Task: estimate the PET-MAD-S 1.6+D3(BJ) (machine-learned potential) result for BiSbTe5 (space group Cm) (-2% uniaxial strain along [010]).
Answer: lowest optical phonon frequency at Γ (imaginary shown as negative) 36.79 1/cm

Q: What does PET-OMAD-S (machine-learned potential) give for Hf2Nb2CN (space group Cmmm)?
A: The volume is 14.6 Å³ per atom.

Task: estimate the RS-DDH result for Cd2Zn3S2Se3 (space group Imm2) (+1.5% biaxial strain in the (001) plane).
Answer: calculated electronic band gap 2.12 eV

Task: estimate the LDA result for IrCo3GeSi3 (space group R3).
Answer: calculated electronic band gap 0.00 eV

Q: What does LDA give for Sc₂Zn₃Ge (space group #166)?
A: The density of states within about 0.2 eV of the Fermi energy is 0.725 states/eV per atom.

Q: What does SevenNet-l3i5 (machine-learned potential) give for EuCoGe₃ (space group #107)?
A: The volume is 18.6 Å³ per atom.

Q: What does optB88-vdW give for B₄P₂AsSb (space group #115) (uniaxial strain ∥ [001]: -1.5%)?
A: The calculated electronic band gap is 0.69 eV.

Q: What does HSEsol give for Ti₂TaMo₃ (space group #99)?
A: The volume is 15.7 Å³ per atom.

Q: What does RPA@r2SCAN give for TiNbC2 (space group R-3m)?
A: The formation energy from the elements is -0.81 eV per atom.

Q: What does MS-PBEl give for Zr3SnO8 (space group I-42m)?
A: The volume is 11.6 Å³ per atom.

Task: estimate the PET-OMAD-S (machine-learned potential) result for B₄PSb₃ (space group #160) (remark: without LO-TO splitting).
Answer: maximum zone-center phonon frequency (no LO-TO splitting) 737 1/cm

Task: estimate the r2SCAN+D3(BJ)-ATM result for ordered MgScMo₀.₅W₀.₅O₄ (space group #12) (uniaxial strain ∥ [010]: -0.75%) (remark: not the ground state).
Answer: net magnetization 0.00 μB/atom

Task: estimate the HSE06 result for Cu₂CdGeTe₄ (space group #121).
Answer: formation energy from the elements -0.30 eV per atom

Task: estimate the PBEsol result for Cs₂RbWF₆ (space group #225) (remark: without LO-TO splitting).
Answer: maximum zone-center phonon frequency (no LO-TO splitting) 529 1/cm

Task: estimate the r2SCAN result for LaNiPdAs₂ (space group #119) (+1.5% equibiaxial strain in (110)).
Answer: density of states within about 0.2 eV of the Fermi energy 0.396 states/eV per atom, strain energy 3.650 meV per atom and mean in-plane normal stress in the tension-positive convention 2.019 GPa

Q: What does M06-SX give for Pd₃In (space group #221)?
A: The calculated electronic band gap is 0.00 eV.

Task: estimate the DD-RSH-CAM result for LiLuC (space group F-43m).
Answer: calculated electronic band gap 1.41 eV

Task: estimate the optB86b-vdW result for Zr₂VW (space group #166).
Answer: calculated electronic band gap 0.00 eV

Task: estimate the PBEsol result for CaTlAlS₄ (space group #63).
Answer: CBM effective mass 0.24 m_e

Task: estimate the LDA result for CdHg2ZnTe4 (space group P3m1).
Answer: formation energy from the elements -0.23 eV per atom

Q: What does r2SCAN give for ThCr2Si2-type LaCo₂P₂ (at 6 GPa)?
A: The unit-cell edge length a is 3.777 Å, the lattice parameter c is 10.66 Å, the theoretical density is 6.958 g/cm³ and the mean nearest-neighbour distance is 2.367 Å.
As measured, LaCo2P2 (I4/mmm) at ambient pressure has a = 3.815, c = 11.04 Å.

Q: What does r2SCAN give for ordered Ge₀.₆₂₅Si₀.₃₇₅ (space group #8) (+1% equibiaxial strain in (010))?
A: The calculated Eg (direct) is 0.892 eV.

Task: estimate the PET-OMAD-S (machine-learned potential) result for BaSr2Tl3S3Cl3 (space group Cm) (+1% biaxial strain in the (001) plane).
Answer: volume 31.2 Å³ per atom

Task: estimate the PBEsol result for TaNb₅S₆ (space group #162) (+2% equibiaxial strain in (0001)).
Answer: lowest optical phonon frequency at Γ (imaginary shown as negative) 98.44 1/cm